compound & space group & system & observed & method & result \\
\hline
orthorhombic K3CoO2(O2) & Pmmm & - & - & r2SCAN+U & calculated density 2.48 g/cm^3; energy relative to competing phases 226 meV atom⁻¹ \\
CoBe2 & Cmcm & - & - & r²SCAN & magnetic moment 0.00 μB per atom \\
tetragonal LuZnON & P4/nmm & - & - & HSE & V/N 12.7 Å^3/atom \\
RbNa2BO3 & Pmmn & - & volume = 13.81 Å³/atom (diffraction) & r²SCAN & V/N 14.8 Å^3/atom \\
hexagonal Mn2BiSb & P63/mmc & - & - & r²SCAN & V/N 23.5 Å^3/atom \\
monoclinic PtI3Cl & Cc & - & - & r²SCAN & formation energy from the elements -0.28 eV per atom \\
cubic Cs2TlCoF6 & Fm-3m & - & - & r2SCAN+U & calculated density 5.55 g/cm^3 \\
rhombohedral MnFeNbO6 & R3 & element: Li & - & the filling of voids (a learned potential's choice of filling) & moles of Li atoms taken up per mole of host formula units 1 \\
rhombohedral K2SrGe4 & R3m & - & - & HSE & magnetic moment 0.00 μB per atom \\
RbAu4In2 & I4/mcm & - & volume = 23.06 Å³/atom (293 K, diffraction) & GGA-PBE & V/N 24.6 Å^3/atom \\
BaSi2O5 & Cmc21 & - & BaSi2O5 (Pnma): formation enthalpy = -585.5 kcal/mol (298 K) & GGA-PBE & formation energy from the elements -2.85 eV per atom \\
La2Pt2CdH5 & P4/mbm & - & - & r2SCAN+D4 & formation energy from the elements -0.62 eV per atom \\